Simulation summary

crystal  symmetry  system  functional  remark  calculated band gap [eV]  expt.
CsPbF3 (cesium lead fluoride)  I4/mcm  -  mBJ  -  4.42  -
KMnS2  C2/c  +1.6% [100] uniaxial strain  GGA-PBEsol  doubtful: the gap is so narrow that the bands may be crossed or inverted  0.14  -
Pb2CuCdO4  P4/mmm  under 6 GPa pressure  LDA+U  -  0.00  -
NbMoN2  Cm  (001) biaxial strain, ε = +2%  GGA-PBEsol  -  0.00  -
SiGe  Cm  (010) biaxial strain, ε = +1.6%  GW (G0W0 from PBEsol)  -  0.81  Si0.5Ge0.5 (alloy, amorphous): optical gap 1.45 eV (film, hydrogenated a-Si,Ge:H, about 50 at.% Ge, glow discharge, Tauc plot)
ScTaO4 (scandium tantalate)  I-4m2  +3% strain along the [100] axis, no transverse cell relaxation  HSE  -  4.08  -
CoNi2Si6  I4/mmm  -1% uniaxial strain along [100]  GGA-PBE  -  0.00  -
Ge2Sb2Se5  Cm  -  HSE03  doubtful: the gap is so narrow that the bands may be crossed or inverted  0.14  -
TiO2 (titanium dioxide)  P3121  +1.6% [1-100] uniaxial strain  GFN1-xTB (tight binding)  doubtful  3.13  unstrained TiO2 (anatase, I41/amd): band gap 3.14 eV (powder, single-beam photoacoustic spectroscopy)
MgSnN2 (magnesium tin nitride)  P3m1  (11-20) biaxial strain, ε = -1.6%  WC  doubtful: so small a gap may close between the k-points  0.02  unstrained MgSnN2 (alloy, Fm-3m): band gap 2.3 eV
shandite (Ni3Pb2S2)  -  (0001) biaxial strain, ε = -1.5%  HSE  -  0.00  -
InGaSe2  -  two-dimensional crystal, uniaxial strain of -0.8% in the sheet plane, transverse to the shortest primitive vector  LDA  -  1.31  -
Ga2AlP3  P3m1  (0001) biaxial strain, ε = -1.2%  PBE0@PBE  -  2.76  -
HfTiS2Se2  -  two-dimensional crystal  revTPSS  -  0.22  -
Ag5Ti2F13  C2/m  +1% biaxial strain in the (001) plane  GGA-PBEsol  -  1.79  -
NiAgAl2  R-3m  -  GGA-PBE  -  0.00  -
Ca3PCl3  Pm-3m  on the lattice of Ca3AsCl3  PBE+D3  -  1.84  -
Sr2HfSnO6  I4/m  +1% [110] uniaxial strain  HSE06@PBE  -  6.25  -
BaBi2Te4  -  two-dimensional crystal, keeping the PbBi2Te4 lattice  HSE03  -  1.70  -
Sn8SSe4Te3  Pm  -  LDA  -  0.53  -
Pb3NBi  Pm-3m  -  LDA  -  0.00  -
Ga5P3As2  R3m  -  PBE+D3(BJ)  -  0.85  GaAs0.4P0.6 (alloy, F-43m): band gap 2.1 eV (300 K)
cubic lead hafnate  -  under 4 GPa pressure  HSE06@PBE  -  3.53  PbHfO3 (perovskite, Pbam) at ambient pressure: band gap 3.4 eV (optical measurement)
Mg3Y2P4  P-43m  -  HSE06@PBE  -  2.13  -